crystal; space group; system; theory; remark; result; measured
AlB2N3; Fmm2; -; rVV10; -; wavenumber of the lowest-lying optical phonon at the Brillouin zone centre (negative if imaginary) 95.86 cm-1; -
layered hexagonal AlN; -; -1.2% uniaxial strain along [0001]; DFT (PBE); -; "strain energy Es 1.104 meV atom⁻¹; σ (uniaxial, tension positive) -2.670 GPa"; -
MgSnN2; P3m1; -; PET-MAD-S 1.6 (machine-learned potential); -; volume per atom 14 Å³/atom; -
BaAl2ZrO6; P4/mmm; -; SevenNet-l3i5 (machine-learned potential); -; "elastic constant C44 120.0 GPa; VRH Poisson's ratio 0.261; polycrystalline longitudinal sound velocity 7.491 km/s; polycrystalline transverse sound velocity 4.258 km/s; Debye temperature from elastic constants 638.2 K"; -
Li2BiNbO6; R-3; -; CHGNet 0.3.0 (machine-learned potential); -; "elastic constant C11 96.98 GPa; elastic constant C12 -14.94 GPa; elastic constant C13 110.2 GPa; elastic constant C33 123.1 GPa; elastic constant C44 55.30 GPa"; -
W2SSe3; -; 2D form, +1.6% uniaxial strain in its plane, at right angles to a shortest lattice vector, other dimensions held; r2SCAN meta-GGA; doubtful; conduction band minimum below the vacuum level 4.0 eV; -
MoNi2Sn; Fm-3m; +1.5% biaxial strain in the (001) plane, other dimensions held; DFT (PBEsol); -; "avg. NN distance rNN 2.647 angstrom; minimum first-shell coordination distance d_min of Ni 2.647 angstrom; maximum first-shell bond length around nickel 2.647 angstrom"; -
ZnGeN2; R-3m; -; optB88-vdW; -; volume per atom 10 Å³/atom; ZnGeN2 (Pna21): volume 11.40 Å³/atom (diffraction)
HfSiO4; F-43m; on the lattice of GeSiO4; r2SCAN meta-GGA; -; average electron effective mass 0.65 m₀; -
quartz-type GeO2; -; -; SevenNet-0 (machine-learned potential); -; volume per atom 14 Å³/atom; volume 13.53 Å³/atom (diffraction)
Au3Pd5Sn8; Pm; -; LDA+SOC; -; mean density of states in a window of roughly ±0.4 eV centred on EF 0.394 states/eV per atom; -
FeCoNi2; Pmm2; -1% uniaxial strain along [001]; optB86b-vdW; -; net magnetic moment μ 1.3 μB per atom; -
Hg2SeTe; P-4m2; -3% uniaxial strain along [001]; DFT (PBE); -; "strain energy Es 1.762 meV atom⁻¹; σ (uniaxial, tension positive) -0.527 GPa"; -
Hf2TiO6; P-3m1; -; DFT (PBE); -; reciprocal of the direction-averaged inverse hole effective mass 0.702 m₀; -
Sr2HfZrO6; C2/m; -; MACE-MPA-0 (machine-learned potential); -; volume per atom 14 Å³/atom; -
ReWTe4; -; sheet; DFT (PBEsol); -; vacuum work function 4.3 eV; -
AgCu2Co; P-6m2; -; RPBE; -; "mean density of states in a window of roughly ±0.2 eV centred on EF 0.651 states/eV per atom; mean Fermi speed 4.589 10⁵ m/s; spin polarization near the Fermi level -49.56 %; maximum atom-resolved spin moment 1.678 μ_B"; -
SnPtS2Se2; P2/m; -; B3LYP; -; computed energy gap 1.3 eV; -
In2V2O3S3; C2; -0.8% biaxial strain in the (001) plane; DFT (PBE); -; "mean density of states in a window of roughly ±0.2 eV centred on EF 0.408 states/eV per atom; spin polarization near the Fermi level 85.57 %; maximum atom-resolved spin moment 1.363 μ_B; strain energy Es 1.109 meV atom⁻¹; average in-plane stress (σxx + σyy)/2 (tensile > 0) -1.252 GPa"; -
NbN; P63mc; -; r2SCAN meta-GGA; -; formation energy per atom -0.9 eV per atom; NbN (phase not stated): formation enthalpy -237.7 kJ/mol (298 K)
In3GaSe4; -; sheet, +1.2% uniaxial strain in its plane, at right angles to a shortest lattice vector; DFT (PBE); -; "strain energy Es 0.599 meV atom⁻¹; σ2D (uniaxial, tensile positive) 0.594 N/m"; -
VW; Cmmm; -1% biaxial strain in the (001) plane; DFT (PBEsol); -; "density of states at the Fermi level 0.877 states/eV per atom; mean Fermi speed 5.118 10⁵ m/s; strain energy Es 3.449 meV atom⁻¹; average in-plane stress (σxx + σyy)/2 (tensile > 0) -3.963 GPa"; -
TaNb2WC2; P3m1; -3% biaxial strain in the (0001) plane; vdW-DF; -; computed energy gap 0.0 eV; -
GeSi7; Amm2; at 3 GPa; PET-OMAD-S (machine-learned potential); -; volume per atom 20 Å³/atom; -